Calculated properties

Within r2SCAN+SOC, hexagonal MnMg15 (P-6m2) is found to have an orbital moments (spins along c, Mn) of 0.016 μB and an orbital moments (spins along a, Mn) of 0.016 μB.

Sr9Pb3N2 (P-3m1) was studied in r2SCAN, where its states at Fermi level with spin-orbit coupling equals 0.38 per eV per atom.

Within r2SCAN+SOC, orthorhombic Ga4Co3Mg2 (Fmmm) is found to have a magnetic anisotropy constant of 0.081 MJ/m³ and a magnetic anisotropy energy of 0.022 meV per magnetic atom.

Within r2SCAN, cubic Zn4B6O13 (I-43m) (at 300 K) is found to have a cubic forces at classical thermal displacements percent of harmonic of 11, a four phonon percent of heat carrying phonons scattering of 5 and a tunnelling percent of conductivity of 2.

Within r2SCAN, Sc3IrO (R-3c) is found to have a quadrupole coupling size (Ir) of 610 MHz and a highest NQR line (Ir) of 305 MHz.

rhombohedral IrFe3Zr2 (R-3m) was studied in r2SCAN+SOC, where its orbital moments (spins along c, Zr) equals -0.043 μB, its orbital moments (spins along c, Fe) equals 0.058 μB, its orbital moments (spins along c, Ir) equals 0.071 μB, its orbital moments (spins along a, Zr) equals -0.034 μB and its orbital moments (spins along a, Ir) equals 0.044 μB.

Within r2SCAN, the Mössbauer hyperfine parameters of 193Ir in monoclinic Ir2Mg2Ge (C2/c) is found to have a quadrupole splitting (Ir) of -4.51 mm/s, a field gradient Vzz (Ir) of -28.8 ×10²¹ V/m² and a field gradient's asymmetry (Ir) of 0.31.

Conduction-band electrons in orthorhombic PbIn4Sr3 (Cmcm) was studied in HSE06+SOC, where its Seebeck coefficient at 900 K (doping 1e+18 per cm³) equals 3 μV/K, its Seebeck coefficient at 900 K (doping 1e+19 per cm³) equals 2 μV/K and its Seebeck coefficient at 900 K (doping 1e+20 per cm³) equals 0 μV/K.

Within r2SCAN+rVV10 with HSE06 band edges, Pnma Mg2SiO4(101) on I4mm Pb2ZrTiO6(110) [perovskite (100)] (remark: this method missed its lab check) is found to have a conduction offset (film less substrate) of 2.25 eV.

Within r2SCAN, the Mössbauer hyperfine parameters of 197Au in monoclinic Ga4AuPt2 (C2/m) is found to have a quadrupole splitting (Au) of -3.79 mm/s, a field gradient Vzz (Au) of -35.7 ×10²¹ V/m² and a field gradient's asymmetry (Au) of 0.03.

CuAu-ordered AlGaN2 was studied in r2SCAN, where its hole polaron mass equals 1.6 m_e.

Within r2SCAN+rVV10 with HSE06 band edges, R-3 Ba2BiSbO6(11-20) on F-43m TiPtGe(110) (remark: this method missed its lab check) is found to have a conduction offset (film less substrate) of -0.17 eV.

monoclinic AuBa2P2 (C2/m) was studied in r2SCAN+rVV10, where its field gradient Vzz (Au) equals 51.9 ×10²¹ V/m², its field gradient's asymmetry (Au) equals 0.20, its quadrupole coupling size (Au) equals 687 MHz and its highest NQR line (Au) equals 346 MHz.

Within r2SCAN, Cu2AuGeS4 (I-42m) is found to have a quadrupole coupling size (Au) of 108 MHz and a highest NQR line (Au) of 53.8 MHz.

Within r2SCAN+SOC, monoclinic GaPt3Fe (C2/c) is found to have an orbital moments (spins along b, Fe) of 0.060 μB, an orbital moments (spins along b, Ga) of -0.002 μB, an orbital moments (spins along [1 0 0.80], Fe) of 0.064 μB and an orbital moments (spins along [1 0 0.80], Ga) of -0.003 μB.

Within r2SCAN with HSE06 band edges, the Nb_Bi defect in triclinic Nb3Bi7O18 (P1) (site 1a at 0.62 0.8 0.62, in the growth that favours it most) (remark: further charges may be stable) is found to have a formation energy with Fermi level at valence band top (charge +2) of -3.12 eV.

The neutral Vac_Sc defect in rhombohedral CuPt3Sc4 (R-3m) (site 6c at 0 0 0.13, Sc-rich) was studied in r2SCAN (remark: ends as Cu on Sc's site beside a vacancy of Cu), where its formation energy equals 1.73 eV.

The Mössbauer hyperfine parameters of 197Au in rhombohedral SnGaAu6 (R-3) was studied in r2SCAN, where its quadrupole splitting (Au) equals -1.73 mm/s and its field gradient Vzz (Au) equals -14.5 ×10²¹ V/m².

The N_i defect in trigonal Sr3P6O6N8 (P-3) was studied in r2SCAN with HSE06 band edges (remark: further charges may be stable), where its transition level above valence band (+3/+2) equals 0.65 eV.

tetragonal PtIrRh4Ni2 (P4/mmm) was studied in r2SCAN+SOC, where its magnetic anisotropy constant equals -0.33 MJ/m³ and its magnetic anisotropy energy equals -0.11 meV per magnetic atom.

Within r2SCAN+rVV10 with HSE06 band edges, a Cd2GeAs4(100)/SrSiO3(10-1) junction is found to have a valence offset (film less substrate) of 3.95 eV and a conduction offset (film less substrate) of -1.78 eV.

triclinic C16H12F3NO3 (P-1) was studied in r2SCAN+rVV10 shifted to the HSE06 gap, where its calculated onset above band gap equals 0.06 eV.

Within r2SCAN with HSE06 band edges, vanadium incorporated on the aluminum sublattice in low carnegieite (AlNaSiO4) (site 4a at 0.22 0.55 -0.0, in the growth that favours it most) is found to have a formation energy with Fermi level in mid gap of 0.70 eV.

spinel zinc cobaltite (on the r2SCAN+U structure) was studied in G0W0 from HSE06, where its calculated band gap equals 4.02 eV. Measurements on ZnCo2O4 (Fd-3m) find a band gap of 1.3 eV (film, x-ray photoemission and absorption with optical spectroscopy).

Within r2SCAN+rVV10, orthorhombic AlInS3 (Cmc2_1) is found to have a rms displacement at 298 K (S, a) of 0.093 Å, a rms displacement at 298 K (S, b) of 0.107 Å and a rms displacement at 298 K (S, c) of 0.094 Å.

TiSb/Ge(110) was studied in r2SCAN with HSE06 band edges (remark: this method failed its lab check), where its hole barrier equals 0.16 eV.

The 193Ir Mössbauer spectrum of CeIr2B2C (I4/mmm) was studied in r2SCAN, where its quadrupole splitting (Ir) equals 7.33 mm/s, its field gradient Vzz (Ir) equals 47.5 ×10²¹ V/m² and its field gradient's asymmetry (Ir) equals 0.01.

Within r2SCAN+rVV10, orthorhombic HgBaGeSe4 (Ama2) is found to have a field gradient Vzz (Hg) of -23.4 ×10²¹ V/m² and a field gradient's asymmetry (Hg) of 0.59.

The Gd_La defect in perovskite lanthanum indium oxide (in the growth that favours it most) was studied in r2SCAN with HSE06 band edges (remark: further charges may be stable), where its formation energy with Fermi level at valence band top (charge 0) equals 0.28 eV.

hexagonal Al3IrZr2 (P6_3/mmc) was studied in r2SCAN, where its quadrupole coupling size (Ir) equals 165 MHz and its highest NQR line (Ir) equals 82.5 MHz.

tetragonal Ga16Co7Ti6 (I4/mmm) was studied in r2SCAN, where its bulk over shear modulus equals 1.96.

Within r2SCAN, MoNi4Pd (F-43m) is found to have a magnon bandwidth of 278 meV.